Relaxed structures from a DFT study of B on Mo's site in MoTe2 (P63/mmc)

They can include metastable forms and reference structures, such as a clean host or a free molecule. Learned potentials proposed many of the starting structures, and made any amorphous part.

A periodic cell (BMo17Te36, charge +1), relaxed in DD-RSH-CAM:
54
Lattice="10.6266 0 0 5.3133 9.2029 0 0 0 14.1809" pbc="T T T"
Te 8.687 0.917 1.553
Te 7.037 4.135 1.744
Te 5.328 7.089 1.743
Te 8.862 7.167 1.712
Te 5.242 1.001 1.783
Te 12.339 7.106 1.789
Te 1.7 0.946 1.966
Te 3.467 4.047 1.962
Te 10.525 4.072 1.965
B 10.391 1.91 2.608
Mo 7.036 2.126 3.486
Mo 14.218 8.093 3.486
Mo 5.359 5.135 3.613
Mo 8.667 5.274 3.62
Mo 7.124 7.936 3.618
Mo 10.592 8.166 3.598
Mo 3.602 1.949 3.697
Mo 12.344 5.203 3.699
Te 9.457 1.366 4.643
Te 1.895 0.846 5.407
Te 5.454 1.012 5.375
Te 3.533 4.083 5.388
Te 7.09 4.051 5.403
Te 10.534 4.289 5.409
Te 5.283 7.174 5.402
Te 12.454 7.28 5.371
Te 8.88 7.18 5.513
Te 3.543 2.039 8.831
Te 7.099 2.044 8.848
Te 10.623 2.042 8.841
Te 5.313 5.113 8.836
Te 8.86 5.111 8.841
Te 12.394 5.115 8.829
Te 7.086 8.184 8.842
Te 10.639 8.188 8.844
Te 14.176 8.192 8.847
Mo 1.777 1.031 10.612
Mo 5.321 1.034 10.611
Mo 8.87 1.03 10.631
Mo 3.545 4.092 10.601
Mo 7.09 4.099 10.61
Mo 10.636 4.094 10.611
Mo 5.323 7.159 10.611
Mo 8.866 7.164 10.608
Mo 12.411 7.158 10.61
Te 3.543 2.049 12.386
Te 10.637 2.05 12.4
Te 7.081 2.055 12.388
Te 5.308 5.108 12.383
Te 8.86 5.114 12.384
Te 12.403 5.109 12.385
Te 7.09 8.181 12.384
Te 10.634 8.182 12.382
Te 14.176 8.168 12.388

A periodic cell (BMo17Te36, charge +1), relaxed in DD-RSH-CAM:
54
Lattice="10.6266 0 0 5.3133 9.2029 0 0 0 14.1809" pbc="T T T"
Te 8.692 0.923 1.538
Te 8.877 7.175 1.731
Te 5.247 0.99 1.755
Te 7.043 4.143 1.767
Te 5.336 7.091 1.768
Te 12.333 7.115 1.758
Te 3.429 4.025 1.918
Te 1.704 0.962 1.955
Te 10.54 4.067 1.951
B 10.387 1.909 2.619
Mo 7.027 2.076 3.481
Mo 14.168 8.114 3.483
Mo 5.268 5.08 3.594
Mo 8.724 5.25 3.617
Mo 7.134 7.997 3.617
Mo 10.619 8.178 3.604
Mo 3.629 1.943 3.678
Mo 12.353 5.23 3.678
Te 9.473 1.379 4.662
Te 1.913 0.863 5.415
Te 5.459 1.01 5.405
Te 3.488 4.058 5.392
Te 7.058 4.072 5.361
Te 10.558 4.298 5.418
Te 5.284 7.135 5.361
Te 12.455 7.286 5.402
Te 8.898 7.186 5.5
Te 3.544 2.04 8.837
Te 10.623 2.041 8.845
Te 5.315 5.114 8.839
Te 8.858 5.112 8.846
Te 12.395 5.114 8.835
Te 7.085 8.182 8.847
Te 10.638 8.187 8.848
Te 7.102 2.044 8.853
Te 14.179 8.194 8.851
Mo 1.777 1.029 10.615
Mo 5.321 1.034 10.614
Mo 8.869 1.03 10.638
Mo 3.546 4.093 10.606
Mo 7.088 4.099 10.615
Mo 10.635 4.094 10.614
Mo 5.322 7.159 10.617
Mo 8.865 7.165 10.613
Mo 12.411 7.159 10.613
Te 3.544 2.049 12.389
Te 7.08 2.056 12.393
Te 10.639 2.05 12.403
Te 5.308 5.109 12.389
Te 8.859 5.116 12.39
Te 12.403 5.11 12.389
Te 7.091 8.18 12.39
Te 10.634 8.182 12.384
Te 14.176 8.168 12.393

A periodic cell (BMo17Te36, net moment 1 μB), relaxed in DD-RSH-CAM:
54
Lattice="10.6266 0 0 5.3133 9.2029 0 0 0 14.1809" pbc="T T T"
Te 8.688 0.919 1.535
Te 5.246 0.996 1.761
Te 7.051 4.14 1.775
Te 5.336 7.101 1.795
Te 12.317 7.105 1.759
Te 8.878 7.162 1.764
Te 3.438 4.033 1.932
Te 10.545 4.068 1.923
Te 1.699 0.967 1.95
B 10.39 1.921 2.591
Mo 7.028 2.082 3.481
Mo 14.133 8.115 3.478
Mo 5.294 5.078 3.602
Mo 8.756 5.212 3.622
Mo 7.151 8.028 3.618
Mo 10.628 8.195 3.603
Mo 3.618 1.948 3.678
Mo 12.331 5.202 3.674
Te 9.477 1.372 4.616
Te 5.27 7.163 5.343
Te 1.893 0.885 5.406
Te 5.454 1.019 5.397
Te 3.497 4.069 5.386
Te 7.077 4.064 5.361
Te 10.562 4.27 5.424
Te 12.44 7.267 5.392
Te 8.9 7.179 5.473
Te 3.545 2.04 8.838
Te 5.315 5.113 8.841
Te 8.86 5.112 8.845
Te 12.395 5.115 8.838
Te 7.085 8.183 8.844
Te 10.638 8.187 8.848
Te 7.101 2.043 8.855
Te 10.622 2.041 8.851
Te 14.176 8.193 8.856
Mo 1.779 1.028 10.618
Mo 5.321 1.032 10.619
Mo 8.867 1.029 10.643
Mo 3.546 4.092 10.611
Mo 7.09 4.099 10.618
Mo 10.635 4.095 10.619
Mo 5.324 7.16 10.619
Mo 8.864 7.165 10.615
Mo 12.409 7.16 10.619
Te 3.544 2.047 12.394
Te 10.639 2.05 12.405
Te 7.079 2.055 12.398
Te 5.31 5.109 12.392
Te 8.859 5.116 12.393
Te 12.403 5.11 12.394
Te 7.091 8.18 12.395
Te 10.631 8.181 12.39
Te 14.176 8.167 12.399

A periodic cell (BMo17Te36, charge -1, net moment 2 μB), relaxed in DD-RSH-CAM:
54
Lattice="10.6266 0 0 5.3133 9.2029 0 0 0 14.1809" pbc="T T T"
Te 5.395 1.047 1.637
Te 8.853 7.316 1.585
Te 1.858 0.957 1.696
Te 3.47 4.099 1.734
Te 10.539 4.343 1.665
Te 12.398 7.34 1.694
Te 7.068 4.074 1.81
Te 5.23 7.2 1.775
Te 9.391 1.405 2.423
Mo 3.622 1.961 3.439
Mo 12.311 5.301 3.434
Mo 8.799 5.39 3.439
Mo 5.246 5.131 3.503
Mo 7.126 8.078 3.491
Mo 10.572 8.272 3.501
Mo 6.905 1.976 3.628
Mo 14.065 8.165 3.631
B 10.319 1.963 4.442
Te 1.633 1.03 5.123
Te 10.51 4.11 5.122
Te 3.412 4.077 5.171
Te 7.087 4.157 5.238
Te 5.296 7.143 5.306
Te 5.18 1.019 5.417
Te 8.836 7.231 5.369
Te 12.277 7.168 5.362
Te 8.662 0.959 5.559
Te 3.537 2.049 8.866
Te 7.074 2.057 8.861
Te 10.633 2.056 8.856
Te 5.309 5.106 8.859
Te 8.857 5.118 8.866
Te 12.397 5.109 8.864
Te 7.083 8.183 8.861
Te 10.623 8.183 8.87
Te 14.172 8.169 8.855
Mo 1.773 1.03 10.641
Mo 5.315 1.034 10.642
Mo 8.862 1.029 10.615
Mo 3.544 4.093 10.646
Mo 7.087 4.1 10.641
Mo 10.629 4.101 10.646
Mo 5.318 7.155 10.635
Mo 8.855 7.166 10.643
Mo 12.405 7.16 10.637
Te 3.539 2.043 12.425
Te 7.099 2.043 12.405
Te 10.617 2.043 12.412
Te 5.314 5.112 12.423
Te 8.851 5.117 12.422
Te 12.397 5.117 12.421
Te 7.074 8.183 12.413
Te 10.633 8.183 12.409
Te 14.174 8.191 12.402

A periodic cell (BMo17Te36, charge -3), relaxed in DD-RSH-CAM:
54
Lattice="10.6266 0 0 5.3133 9.2029 0 0 0 14.1809" pbc="T T T"
Te 1.923 0.936 1.638
Te 10.659 4.215 1.634
Te 5.475 1.004 1.678
Te 7.102 4.051 1.734
Te 5.311 7.137 1.733
Te 8.948 7.178 1.689
Te 12.49 7.264 1.687
Te 3.53 4.05 1.754
Te 9.37 1.284 2.382
Mo 3.684 1.913 3.439
Mo 8.836 5.159 3.442
Mo 12.377 5.244 3.435
Mo 7.137 8.072 3.443
Mo 5.343 5.096 3.488
Mo 10.704 8.197 3.497
Mo 7.023 2.061 3.618
Mo 14.189 8.065 3.623
B 10.397 1.872 4.355
Te 1.713 0.984 5.081
Te 10.6 4 5.086
Te 3.497 4.033 5.156
Te 8.901 7.149 5.248
Te 7.112 4.135 5.285
Te 5.395 7.098 5.295
Te 5.294 0.98 5.362
Te 12.379 7.109 5.355
Te 8.743 0.92 5.506
Te 3.536 2.044 8.844
Te 7.079 2.055 8.841
Te 10.642 2.055 8.844
Te 5.311 5.11 8.837
Te 12.395 5.107 8.844
Te 7.088 8.184 8.842
Te 14.177 8.171 8.838
Te 8.866 5.12 8.851
Te 10.624 8.183 8.853
Mo 1.779 1.021 10.635
Mo 5.315 1.036 10.626
Mo 8.867 1.029 10.601
Mo 3.547 4.093 10.621
Mo 7.087 4.102 10.621
Mo 10.635 4.1 10.639
Mo 5.326 7.155 10.622
Mo 8.852 7.168 10.632
Mo 12.408 7.157 10.622
Te 3.545 2.047 12.417
Te 7.101 2.047 12.391
Te 10.621 2.04 12.407
Te 5.316 5.111 12.414
Te 8.851 5.117 12.415
Te 12.403 5.117 12.416
Te 7.08 8.18 12.42
Te 10.635 8.184 12.401
Te 14.177 8.192 12.39

A periodic cell (BMo17Te36, charge -3), relaxed in DD-RSH-CAM:
54
Lattice="10.6266 0 0 5.3133 9.2029 0 0 0 14.1809" pbc="T T T"
Te 1.924 0.914 1.615
Te 10.641 4.228 1.612
Te 8.967 7.192 1.64
Te 5.486 0.992 1.662
Te 12.486 7.28 1.669
Te 3.51 4.039 1.758
Te 7.115 4.039 1.758
Te 5.31 7.148 1.755
Te 9.387 1.291 2.379
Mo 3.705 1.88 3.439
Mo 8.852 5.226 3.441
Mo 12.362 5.282 3.437
Mo 7.201 8.057 3.442
Mo 5.331 5.086 3.483
Mo 10.701 8.195 3.498
Mo 7.019 2.006 3.621
Mo 14.141 8.085 3.627
B 10.4 1.876 4.363
Te 1.704 0.976 5.08
Te 3.483 4.025 5.144
Te 10.588 4 5.084
Te 7.112 4.127 5.268
Te 5.389 7.099 5.278
Te 8.915 7.16 5.298
Te 5.29 0.968 5.39
Te 12.364 7.113 5.385
Te 8.749 0.922 5.517
Te 3.536 2.043 8.844
Te 7.08 2.055 8.84
Te 10.64 2.056 8.847
Te 5.313 5.112 8.838
Te 8.866 5.117 8.849
Te 12.393 5.108 8.843
Te 7.089 8.186 8.844
Te 14.175 8.171 8.84
Te 10.622 8.181 8.853
Mo 1.78 1.024 10.636
Mo 5.316 1.035 10.624
Mo 8.864 1.029 10.602
Mo 3.546 4.093 10.618
Mo 7.089 4.101 10.621
Mo 10.634 4.101 10.641
Mo 5.325 7.158 10.622
Mo 8.853 7.163 10.631
Mo 12.406 7.157 10.622
Te 3.547 2.049 12.416
Te 7.099 2.047 12.391
Te 10.62 2.041 12.408
Te 5.314 5.112 12.41
Te 8.852 5.114 12.418
Te 12.406 5.116 12.416
Te 7.083 8.18 12.42
Te 10.634 8.184 12.401
Te 14.177 8.191 12.39

A periodic cell (BMo17Te36, charge -2, net moment 1 μB), relaxed in DD-RSH-CAM with forces of up to 0.12 eV/Å left:
54
Lattice="10.6266 0 0 5.3133 9.2029 0 0 0 14.1809" pbc="T T T"
Te 1.938 0.937 1.639
Te 5.48 0.975 1.635
Te 10.666 4.229 1.641
Te 8.973 7.199 1.589
Te 12.471 7.282 1.643
Te 3.514 4.041 1.764
Te 7.122 4.016 1.766
Te 5.296 7.162 1.765
Te 9.374 1.283 2.371
Mo 3.725 1.858 3.433
Mo 8.863 5.261 3.426
Mo 12.353 5.308 3.431
Mo 7.234 8.055 3.428
Mo 5.337 5.085 3.478
Mo 10.686 8.186 3.495
Mo 6.993 1.958 3.623
Mo 14.092 8.088 3.627
B 10.391 1.877 4.366
Te 1.71 0.976 5.077
Te 3.475 4.019 5.12
Te 10.588 4.011 5.082
Te 7.127 4.117 5.246
Te 5.391 7.114 5.253
Te 8.911 7.16 5.317
Te 5.277 0.945 5.409
Te 12.342 7.114 5.402
Te 8.74 0.916 5.524
Te 3.541 2.048 8.833
Te 7.082 2.058 8.829
Te 10.644 2.057 8.832
Te 5.314 5.113 8.826
Te 8.866 5.12 8.836
Te 12.4 5.11 8.834
Te 7.092 8.186 8.834
Te 10.627 8.184 8.841
Te 14.18 8.173 8.827
Mo 1.784 1.028 10.62
Mo 5.32 1.036 10.61
Mo 8.868 1.031 10.588
Mo 3.552 4.096 10.61
Mo 7.091 4.105 10.608
Mo 10.636 4.102 10.622
Mo 5.327 7.158 10.609
Mo 8.861 7.165 10.618
Mo 12.411 7.162 10.608
Te 3.549 2.049 12.399
Te 7.102 2.049 12.374
Te 10.624 2.043 12.388
Te 5.318 5.114 12.397
Te 8.856 5.114 12.398
Te 12.407 5.119 12.397
Te 7.084 8.181 12.398
Te 10.638 8.186 12.382
Te 14.18 8.193 12.375

A periodic cell (BMo17Te36, charge -1), relaxed in DD-RSH-CAM:
54
Lattice="10.6266 0 0 5.3133 9.2029 0 0 0 14.1809" pbc="T T T"
Te 1.844 0.931 1.689
Te 5.439 1.081 1.702
Te 3.424 4.098 1.708
Te 7.012 4.126 1.724
Te 10.521 4.313 1.679
Te 5.243 7.18 1.719
Te 8.844 7.226 1.666
Te 12.444 7.348 1.705
Te 9.454 1.441 2.473
Mo 3.571 1.958 3.406
Mo 12.267 5.282 3.404
Mo 5.212 5.125 3.482
Mo 8.693 5.223 3.487
Mo 7.029 8.083 3.489
Mo 10.622 8.254 3.48
Mo 7.021 2.164 3.596
Mo 14.185 8.171 3.594
B 10.393 1.98 4.471
Te 3.357 4.059 5.139
Te 1.672 0.999 5.154
Te 10.496 4.12 5.157
Te 5.243 1.052 5.312
Te 6.976 4.194 5.307
Te 5.282 7.115 5.312
Te 8.832 7.219 5.285
Te 12.325 7.186 5.305
Te 8.693 0.992 5.535
Te 3.539 2.046 8.872
Te 7.073 2.057 8.869
Te 10.634 2.053 8.86
Te 5.299 5.106 8.874
Te 8.853 5.118 8.87
Te 12.395 5.112 8.871
Te 7.085 8.179 8.87
Te 10.624 8.185 8.875
Te 14.171 8.171 8.865
Mo 1.774 1.026 10.648
Mo 8.862 1.031 10.623
Mo 7.083 4.1 10.648
Mo 10.626 4.097 10.649
Mo 5.316 7.158 10.646
Mo 12.403 7.164 10.647
Mo 5.315 1.034 10.651
Mo 3.536 4.09 10.656
Mo 8.858 7.164 10.651
Te 3.538 2.038 12.434
Te 7.099 2.045 12.415
Te 10.617 2.042 12.419
Te 5.306 5.111 12.427
Te 8.852 5.113 12.424
Te 12.388 5.118 12.43
Te 7.079 8.182 12.424
Te 10.632 8.185 12.423
Te 14.173 8.194 12.412

A periodic cell (BMo17Te36, charge -1), relaxed in DD-RSH-CAM:
54
Lattice="10.6266 0 0 5.3133 9.2029 0 0 0 14.1809" pbc="T T T"
Te 8.868 7.245 1.615
Te 1.841 0.965 1.681
Te 5.396 1.053 1.677
Te 3.462 4.115 1.728
Te 10.55 4.296 1.675
Te 12.403 7.325 1.681
Te 7.038 4.105 1.756
Te 5.239 7.209 1.752
Te 9.41 1.415 2.48
Mo 3.584 1.973 3.43
Mo 12.295 5.286 3.427
Mo 5.247 5.145 3.49
Mo 8.773 5.297 3.46
Mo 7.123 8.12 3.463
Mo 10.602 8.241 3.492
Mo 6.949 2.071 3.613
Mo 14.073 8.155 3.612
B 10.346 1.958 4.479
Te 1.653 1.028 5.149
Te 3.411 4.087 5.161
Te 10.514 4.097 5.15
Te 7.028 4.189 5.283
Te 5.307 7.16 5.291
Te 8.833 7.223 5.321
Te 5.198 1.026 5.359
Te 12.283 7.159 5.352
Te 8.646 0.966 5.549
Te 3.539 2.049 8.867
Te 7.072 2.058 8.864
Te 10.633 2.052 8.856
Te 5.306 5.11 8.865
Te 8.855 5.118 8.866
Te 12.397 5.111 8.866
Te 7.085 8.181 8.865
Te 10.624 8.184 8.871
Te 14.171 8.169 8.86
Mo 1.774 1.028 10.642
Mo 5.315 1.034 10.645
Mo 8.86 1.029 10.617
Mo 3.542 4.093 10.649
Mo 7.085 4.1 10.643
Mo 10.628 4.098 10.644
Mo 5.318 7.159 10.642
Mo 8.857 7.164 10.646
Mo 12.402 7.162 10.642
Te 3.538 2.042 12.426
Te 7.099 2.044 12.409
Te 10.617 2.041 12.412
Te 5.311 5.113 12.424
Te 8.854 5.113 12.42
Te 12.392 5.116 12.423
Te 7.08 8.185 12.419
Te 10.631 8.185 12.415
Te 14.172 8.195 12.406

A periodic cell (BMo17Te36, charge +1, net moment 2 μB), relaxed in DD-RSH-CAM:
54
Lattice="10.6266 0 0 5.3133 9.2029 0 0 0 14.1809" pbc="T T T"
Te 5.197 1.01 1.701
Te 3.596 4.104 1.74
Te 7.07 4.086 1.72
Te 10.62 4.181 1.688
Te 12.336 7.129 1.677
Te 8.834 7.239 1.736
Te 5.334 7.168 1.773
Te 1.554 1.131 1.994
Te 8.859 1.034 2.125
Mo 6.834 2.078 3.542
B 11.914 2.8 3.537
Mo 5.351 5.131 3.541
Mo 12.441 5.121 3.502
Mo 8.834 5.159 3.461
Mo 14.074 7.942 3.549
Mo 10.635 8.192 3.54
Mo 3.567 2.083 3.58
Mo 7.11 8.134 3.619
Te 8.859 1.008 4.984
Te 10.615 3.862 5.091
Te 3.577 4.138 5.343
Te 7.108 4.103 5.311
Te 8.913 7.102 5.345
Te 1.828 0.969 5.386
Te 5.245 0.992 5.409
Te 5.305 7.14 5.365
Te 12.32 7.07 5.383
Te 3.515 2.036 8.856
Te 7.063 2.028 8.855
Te 10.592 2.028 8.857
Te 5.292 5.097 8.862
Te 8.834 5.093 8.863
Te 12.37 5.092 8.857
Te 7.058 8.166 8.854
Te 10.604 8.168 8.865
Te 14.142 8.171 8.851
Mo 1.746 1.016 10.626
Mo 5.293 1.021 10.632
Mo 8.831 1.01 10.631
Mo 3.521 4.079 10.632
Mo 7.07 4.074 10.635
Mo 10.607 4.075 10.637
Mo 8.834 7.147 10.632
Mo 12.384 7.144 10.631
Mo 5.291 7.154 10.629
Te 3.51 2.031 12.406
Te 7.064 2.025 12.412
Te 10.595 2.023 12.406
Te 5.29 5.101 12.402
Te 8.831 5.097 12.41
Te 12.377 5.094 12.408
Te 7.057 8.171 12.4
Te 10.605 8.167 12.398
Te 14.144 8.169 12.408

A periodic cell (BMo17Te36, net moment 3 μB), relaxed in DD-RSH-CAM with forces of up to 0.18 eV/Å left:
54
Lattice="10.6266 0 0 5.3133 9.2029 0 0 0 14.1809" pbc="T T T"
Te 1.849 0.905 1.67
Te 5.381 1.008 1.736
Te 5.298 7.065 1.709
Te 8.899 7.129 1.74
Te 3.489 4.099 1.776
Te 7.103 4.078 1.829
Te 10.614 4.183 1.831
Te 12.442 7.253 1.758
Te 9.098 1.235 2.031
B 10.814 0.525 3.308
Mo 3.592 2 3.492
Mo 12.374 5.221 3.543
Mo 7.067 8.075 3.483
Mo 7.033 2.023 3.633
Mo 5.29 5.081 3.555
Mo 8.815 5.184 3.608
Mo 10.632 8.199 3.554
Mo 14.247 8.154 3.57
Te 1.508 1.139 5.032
Te 3.475 4.06 5.284
Te 10.589 4.195 5.327
Te 5.239 1.01 5.379
Te 8.771 0.991 5.444
Te 7.067 4.101 5.366
Te 5.343 7.104 5.353
Te 8.826 7.239 5.356
Te 12.416 7.221 5.364
Te 3.526 2.055 8.864
Te 7.079 2.056 8.854
Te 10.626 2.061 8.86
Te 5.303 5.121 8.866
Te 8.851 5.13 8.855
Te 12.393 5.128 8.856
Te 7.076 8.196 8.861
Te 10.62 8.196 8.866
Te 14.172 8.192 8.86
Mo 1.767 1.036 10.643
Mo 5.311 1.046 10.636
Mo 8.856 1.041 10.629
Mo 3.533 4.105 10.638
Mo 7.087 4.104 10.631
Mo 10.626 4.114 10.632
Mo 5.314 7.172 10.639
Mo 8.85 7.175 10.636
Mo 12.402 7.175 10.635
Te 3.533 2.057 12.416
Te 7.087 2.057 12.408
Te 10.617 2.063 12.408
Te 5.309 5.118 12.408
Te 8.85 5.123 12.409
Te 12.388 5.129 12.415
Te 7.078 8.187 12.416
Te 10.624 8.194 12.405
Te 14.167 8.199 12.411

A periodic cell (BMo17Te36, charge -1, net moment 2 μB), relaxed in HSE06:
54
Lattice="10.6266 0 0 5.3133 9.2029 0 0 0 14.1809" pbc="T T T"
Te 8.705 0.89 1.541
Te 5.265 0.915 1.746
Te 12.334 7.035 1.685
Te 8.91 7.103 1.726
Te 7.059 4.084 1.784
Te 3.467 3.982 1.918
Te 5.367 7.126 1.868
Te 1.721 0.913 1.97
Te 10.563 3.967 1.971
B 10.402 1.825 2.647
Mo 7.027 1.979 3.462
Mo 14.012 8.063 3.466
Mo 5.301 5.026 3.589
Mo 8.78 5.195 3.598
Mo 7.3 7.993 3.645
Mo 10.679 8.079 3.588
Mo 3.654 1.882 3.659
Mo 12.375 5.212 3.652
Te 9.463 1.301 4.654
Te 7.086 3.997 5.319
Te 5.288 7.15 5.266
Te 1.935 0.827 5.411
Te 5.471 0.935 5.38
Te 3.52 4.023 5.363
Te 10.611 4.207 5.387
Te 12.457 7.211 5.444
Te 8.984 7.077 5.497
Te 3.546 2.04 8.854
Te 7.097 2.044 8.872
Te 10.621 2.037 8.863
Te 5.314 5.113 8.852
Te 8.854 5.102 8.864
Te 12.395 5.11 8.852
Te 7.087 8.174 8.855
Te 10.633 8.184 8.866
Te 14.176 8.193 8.87
Mo 1.779 1.022 10.626
Mo 5.317 1.03 10.634
Mo 3.545 4.091 10.626
Mo 7.082 4.097 10.636
Mo 10.632 4.089 10.631
Mo 5.321 7.157 10.631
Mo 8.861 7.157 10.63
Mo 12.407 7.156 10.63
Mo 8.863 1.028 10.655
Te 3.54 2.044 12.404
Te 10.64 2.044 12.413
Te 7.076 2.052 12.412
Te 5.306 5.112 12.408
Te 8.858 5.109 12.406
Te 12.4 5.104 12.401
Te 7.09 8.178 12.403
Te 10.629 8.176 12.399
Te 14.175 8.165 12.406

A periodic cell (BMo17Te36, charge -1, net moment 2 μB), relaxed in DD-RSH-CAM:
54
Lattice="10.6266 0 0 5.3133 9.2029 0 0 0 14.1809" pbc="T T T"
Te 8.704 0.882 1.533
Te 5.263 0.913 1.732
Te 12.329 7.037 1.679
Te 8.908 7.108 1.719
Te 7.067 4.083 1.786
Te 3.468 3.985 1.915
Te 5.368 7.123 1.856
Te 1.724 0.911 1.971
Te 10.565 3.973 1.963
B 10.399 1.827 2.646
Mo 7.02 1.968 3.461
Mo 14.018 8.059 3.464
Mo 5.302 5.035 3.589
Mo 8.792 5.206 3.6
Mo 7.294 7.986 3.647
Mo 10.676 8.085 3.589
Mo 3.661 1.881 3.657
Mo 12.37 5.212 3.652
Te 9.458 1.296 4.663
Te 7.089 3.997 5.317
Te 5.288 7.149 5.278
Te 1.936 0.825 5.418
Te 5.471 0.935 5.393
Te 3.518 4.024 5.363
Te 10.611 4.203 5.397
Te 12.457 7.214 5.448
Te 8.987 7.082 5.509
Te 3.546 2.04 8.85
Te 5.313 5.112 8.848
Te 12.395 5.11 8.847
Te 7.097 2.043 8.868
Te 10.621 2.037 8.859
Te 8.854 5.102 8.86
Te 7.086 8.174 8.851
Te 10.633 8.183 8.863
Te 14.176 8.194 8.866
Mo 1.779 1.022 10.626
Mo 5.317 1.03 10.634
Mo 3.545 4.092 10.626
Mo 7.082 4.097 10.636
Mo 10.632 4.09 10.631
Mo 5.322 7.156 10.63
Mo 8.861 7.156 10.629
Mo 12.407 7.155 10.63
Mo 8.863 1.028 10.656
Te 3.54 2.044 12.409
Te 10.64 2.044 12.416
Te 7.076 2.052 12.416
Te 5.306 5.111 12.412
Te 8.858 5.109 12.411
Te 12.4 5.104 12.406
Te 7.09 8.177 12.406
Te 10.629 8.175 12.402
Te 14.175 8.164 12.41

A periodic cell (BMo17Te36, charge -1, net moment 2 μB), relaxed in r2SCAN+rVV10:
54
Lattice="10.6266 0 0 5.3133 9.2029 0 0 0 14.1809" pbc="T T T"
Te 8.665 0.978 1.535
Te 5.204 1.043 1.721
Te 8.823 7.217 1.748
Te 12.301 7.157 1.728
Te 7.026 4.183 1.758
Te 5.3 7.157 1.752
Te 3.423 4.093 1.904
Te 1.636 1.029 1.958
Te 10.507 4.084 1.953
B 10.324 1.947 2.676
Mo 6.968 2.131 3.46
Mo 14.134 8.143 3.461
Mo 5.279 5.162 3.594
Mo 8.719 5.278 3.623
Mo 7.081 8.081 3.619
Mo 10.595 8.238 3.583
Mo 3.584 1.994 3.657
Mo 12.314 5.275 3.66
Te 9.346 1.379 4.703
Te 1.848 0.966 5.446
Te 5.404 1.064 5.398
Te 3.474 4.12 5.377
Te 7.043 4.103 5.366
Te 10.555 4.302 5.449
Te 5.239 7.215 5.371
Te 12.416 7.327 5.393
Te 8.86 7.242 5.458
Te 3.542 2.046 8.823
Te 7.099 2.044 8.838
Te 10.618 2.043 8.832
Te 5.311 5.112 8.831
Te 8.851 5.115 8.831
Te 12.398 5.116 8.826
Te 7.079 8.181 8.832
Te 10.632 8.184 8.841
Te 14.172 8.194 8.842
Mo 1.776 1.028 10.623
Mo 5.313 1.036 10.626
Mo 8.861 1.029 10.649
Mo 3.54 4.091 10.628
Mo 7.087 4.1 10.629
Mo 10.629 4.099 10.622
Mo 5.317 7.16 10.63
Mo 8.854 7.163 10.627
Mo 12.405 7.159 10.63
Te 3.535 2.046 12.426
Te 7.073 2.057 12.422
Te 10.635 2.054 12.43
Te 5.305 5.11 12.425
Te 8.858 5.117 12.426
Te 12.393 5.109 12.428
Te 7.084 8.185 12.425
Te 10.624 8.185 12.417
Te 14.17 8.172 12.428
